Computed values

* NaAgO (space group F-43m), -2% biaxial strain in the (001) plane: PET-MAD-S 1.6 (machine-learned potential) volume per atom 14.2 A^3/atom; vs observed: unstrained NaAgO (I-4m2): volume 17.37 Å³/atom (diffraction)
* ilmenite-type MnNiO3 (space group R-3), (0001) in-plane biaxial strain of +0.8%: PBEsol volume per atom 9.2 A^3/atom
* Mn2CoNi (space group P4/mmm): PBEsol volume per atom 11.5 A^3/atom
* hexagonal close-packed Ti: PBEsol volume per atom 16.7 A^3/atom; vs observed: volume 17.66 Å³/atom (diffraction)
* LiMg (space group P-6m2), (10-10) in-plane biaxial strain of +0.75%: PBE volume per atom 21.4 A^3/atom
* B2 CoGa (space group Pm-3m), -4.5% biaxial strain in the (001) plane: LDA volume per atom 10.9 A^3/atom; vs observed: unstrained CoGa (Pm-3m): volume 11.92 Å³/atom (diffraction)
* InGa2N2As (space group Cm): PBEsol volume per atom 15.9 A^3/atom
* PtMn3 (space group Pm-3m): PBEsol (remark: not the ground state) volume per atom 11.6 A^3/atom
* Fe3Co2Ni7 (space group Amm2), +1% uniaxial strain along [001]: MEAM (force field) volume per atom 11.3 A^3/atom
* Hf5C2N3 (space group I4/mmm), uniaxially strained by -2.4% along [001]: PET-OMat-S (machine-learned potential) volume per atom 11.8 A^3/atom
* Ti5RuAlC3 (space group R3m): PBE volume per atom 12.8 A^3/atom
* Mn2Fe3 (space group C2/m): MACE-MPA-0 (machine-learned potential) volume per atom 11.0 A^3/atom
* Sn3Si7C2 (space group P3m1), external pressure of 6 GPa: PBEsol volume per atom 19.5 A^3/atom
* Li2La2Si2Ge (space group Cmc21): PET-OMat-S (machine-learned potential) volume per atom 21.3 A^3/atom
* Pb2HfTiO6 (space group I4/m): r2SCAN volume per atom 13.0 A^3/atom
* BaY2MnO5 (space group Immm), uniaxially strained by +1.6% along [100]: PET-OMat-S (machine-learned potential) volume per atom 14.8 A^3/atom
* InGa3O6 (space group Cm), at 4.5 GPa: LDA volume per atom 10.5 A^3/atom
* CsSrF3 (space group Pm-3m): PBE volume per atom 22.4 A^3/atom
* ZrRu2Nb2N5 (space group Imm2): PBE volume per atom 10.6 A^3/atom
* K2AgLuCl6 (space group Fm-3m), external pressure of 4 GPa: r2SCAN volume per atom 26.1 A^3/atom
* In3PAsSb (space group Cm), (001) in-plane biaxial strain of -1.2%: PBE volume per atom 30.2 A^3/atom
* Mo3SnTe8 (space group Pmm2): rev-vdW-DF2 volume per atom 27.2 A^3/atom
* TiNiCu2Al8 (space group P422), (110) in-plane biaxial strain of -1.2%: PBEsol volume per atom 14.9 A^3/atom
* KScNb2O6 (space group Amm2): PBE volume per atom 13.2 A^3/atom
* InGa2B3As2P4 (space group P1): PET-MAD-S 1.6 (machine-learned potential) volume per atom 17.2 A^3/atom
* MgAg5VO6 (space group P-31c): PBE+U volume per atom 13.1 A^3/atom
* trigonal Te (space group P3_121): r²SCAN+D4 volume per atom 34.6 A^3/atom; vs observed: volume 33.77 Å³/atom (diffraction)
* Na4CuCrF8 (space group P4/mmm): PBE+U volume per atom 14.3 A^3/atom
* B2 TaRu (space group Pm-3m): SCAN volume per atom 15.5 A^3/atom; vs observed: volume 16.19 Å³/atom (diffraction)
* Nb4CN2 (space group I4/mmm): PET-OMAD-S (machine-learned potential) volume per atom 11.9 A^3/atom
* VMoO5 (space group Amm2): CHGNet 0.3.0 (machine-learned potential) volume per atom 13.2 A^3/atom; vs observed: VMoO5 (P4/n): volume 13.30 Å³/atom (diffraction)
* TiNb4C2N3 (space group R-3m), at 7.5 GPa: PBEsol volume per atom 10.3 A^3/atom